{"compound": "zirconium platinum selenide (ZrPtSe4)", "space_group": "C2/m, No. 12", "system": "sheet, 2-layer slab", "method": "HSE06+D3", "ionization energy [eV]": 5.73}
{"compound": "GaAl4P2As3", "space_group": "Imm2, No. 44", "system": "neutral Al vacancy (V_{Al}) (site 2 of 4), 30-atom supercell", "method": "r²SCAN", "mean outward shift of the defect site's first shell of neighbours [Å]": -0.005, "largest shift of a host atom [Å]": 0.096}
{"compound": "In3P2As", "space_group": "Pmn21, No. 31", "method": "TASK", "hole mass (harmonic mean over directions) [m_e]": 0.195}
{"compound": "TiNbCo6 intermetallic", "space_group": "P-6m2, No. 187", "method": "r²SCAN", "lattice constant a [Å]": 5.081, "lattice constant c [Å]": 4.089}
{"compound": "KLi2SbSe4", "space_group": "I-42m, No. 121", "method": "HSE", "calculated band gap [eV]": 2.38}
{"compound": "(1 1 0)-oriented SrAg2GeS4 surface", "space_group": "Pmn21, No. 31", "system": "thickness t = 10.6 Å", "method": "TM", "ionization energy [eV]": 5.04}
{"compound": "CuPd15Ag20 intermetallic", "space_group": "Cm, No. 8", "method": "r²SCAN", "density of states within about 0.4 eV of the Fermi level [states/eV per atom]": 0.348}
{"compound": "Ti2MoAl3 intermetallic", "space_group": "Cmmm, No. 65", "system": "(1 0 0) face, thickness t = 6.1 Å", "method": "GGA-PBEsol", "work function [eV]": 4.31}
{"compound": "HgGa4As4S", "space_group": "R3m, No. 160", "method": "r²SCAN", "calculated band gap [eV]": 0.67}
{"compound": "Pt7AlGe2", "space_group": "I4/mmm", "system": "Sb substituting for Ge, 1 in 6", "method": "optB88-vdW", "density of states within about 0.4 eV of the Fermi level [states/eV per atom]": 0.409}
{"compound": "Ag4Br3I", "space_group": "I-42m", "system": "neutral Br vacancy (site 2 of 2), 32-atom cell", "method": "HSE", "calculated widest gap near the Fermi level [eV]": 2.091, "calculated gap between filled and empty levels [eV]": 0.406, "largest spin moment on one atom [μB]": 0.081, "measured": "undoped AgBr0.75I0.25 (alloy, Fm-3m): band gap 2.45 eV (4.2 K, analysis of the indirect optical absorption edge)"}
{"compound": "CdZnSSe", "space_group": "Pmn21, No. 31", "system": "Cl at the Se position (Cl_{Se}), 1 in every 8 substituted", "method": "PET-OMat-S+D3(BJ) (machine-learned potential)", "substitution energy [eV]": 0.08}
{"compound": "TiCoAl4 intermetallic", "system": "(010) film, ca. 10 Å thick, in the ordered crystal's own setting", "method": "r²SCAN", "work function [eV]": 4.26}
{"compound": "titanium silicide (TiSi2)", "space_group": "P3212, No. 153", "system": "Ir at the Ti position (Ir_{Ti}), 1 in every 9 substituted", "method": "r²SCAN", "substitution energy [eV]": 0.38}
{"compound": "NbNiSn intermetallic", "space_group": "F-43m, No. 216", "system": "(1 1 0) face, thickness t = 12.6 Å", "method": "LDA", "density of states within about 0.2 eV of the Fermi level [states/eV per atom]": 0.664}
{"compound": "Cd4AtCl7", "space_group": "P1, No. 1", "method": "r²SCAN", "energy of formation [eV/atom]": -1.22}
{"compound": "Ta2Mo3 intermetallic", "space_group": "P4/mmm, No. 123", "method": "GGA-PBEsol", "density of states within about 0.2 eV of the Fermi level [states/eV per atom]": 0.542}
{"compound": "h-TiAl2", "system": "Mn at the Ti position (Mn_{Ti}), 1 in every 12 substituted", "method": "r²SCAN", "lattice constant a [Å]": 3.916, "lattice constant b [Å]": 12.04, "lattice constant c [Å]": 3.978, "mean distance from the doped site to its 12 nearest neighbours [Å]": 2.795, "change in volume per atom [%]": -0.470}
{"compound": "NbGeAs", "space_group": "P4/nmm, No. 129", "method": "GGA-PBEsol", "volume [Å³/atom]": 16.6}
{"compound": "uranium cadmium oxide (UCd2O5)", "space_group": "C2/c, No. 15", "system": "neutral O vacancy (V_{O}) (site 3 of 3), 32-atom supercell", "method": "PBEsol+U", "calculated widest gap near the Fermi level [eV]": 1.845, "calculated gap between filled and empty levels [eV]": 1.845}
{"compound": "Ti2Ga3 intermetallic", "space_group": "P4/m, No. 83", "method": "r²SCAN", "volume [Å³/atom]": 15.5, "measured": "volume 15.84 Å³/atom (diffraction)"}
{"compound": "MgYScAl", "space_group": "F-43m", "system": "(110) surface, 7.5 Å film", "method": "r²SCAN", "density of states within about 0.2 eV of the Fermi level [states/eV per atom]": 0.791}
{"compound": "Cd6S5Se", "space_group": "P-4m2, No. 115", "system": "Hg at the Cd position (Hg_{Cd}) (site 1 of 3), 1 in every 12 substituted", "method": "M06-2X", "calculated widest gap near the Fermi level [eV]": 3.985, "calculated gap between filled and empty levels [eV]": 3.985}
{"compound": "Pd12CuIn3 intermetallic", "space_group": "P4/mmm, No. 123", "system": "Hg at the In position (Hg_{In}) (site 1 of 2), 1 in every 6 substituted", "method": "r2SCAN+D3(BJ)-ATM+SOC", "substitution energy [eV]": 1.23}
{"compound": "Ba6SeS4", "space_group": "C2/m", "method": "r²SCAN", "energy of formation [eV/atom]": -2.16}
{"compound": "SrCa2O3", "space_group": "P-3m1", "method": "MACE-MPA-0 (machine-learned potential)", "volume [Å³/atom]": 15.2}
{"compound": "lanthanum gallium germanide (LaGa2Ge2)", "space_group": "P-3m1, No. 164", "system": "(11-20) face, thickness t = 4.4 Å", "method": "HSE", "work function [eV]": 3.81}
{"compound": "niobium vanadium boride (NbV3B4)", "space_group": "Cm, No. 8", "method": "r²SCAN", "density [g/cm³]": 6.212, "mean distance to the nearest neighbour [Å]": 2.035, "lattice constant a [Å]": 6.224, "lattice constant b [Å]": 6.032, "lattice constant c [Å]": 4.399, "β of the conventional cell [°]": 110.7}
{"compound": "AgRu intermetallic", "space_group": "R-3m, No. 166", "system": "(11-20) face, thickness t = 9.5 Å", "method": "LDA", "work function [eV]": 4.48}
{"compound": "RuIr2Cu2Al4", "space_group": "I-4m2", "system": "(100) surface, 4.0 Å film", "method": "r²SCAN", "mean distance to the nearest neighbour [Å]": 2.424, "distance between the film's outermost nuclei [Å]": 3.771, "shortest distance between two atoms [Å]": 2.405}
{"compound": "potassium thallium vanadium selenide (K2TlVSe4)", "space_group": "I-42m, No. 121", "system": "(0 0 1) face, thickness t = 11.4 Å", "method": "HSE", "calculated smallest direct gap [eV]": 1.879}
{"compound": "palladium gallium antimonide (Pd12GaSb3)", "space_group": "P4/mmm, No. 123", "method": "r²SCAN", "lattice constant a [Å]": 4.000, "lattice constant c [Å]": 15.85}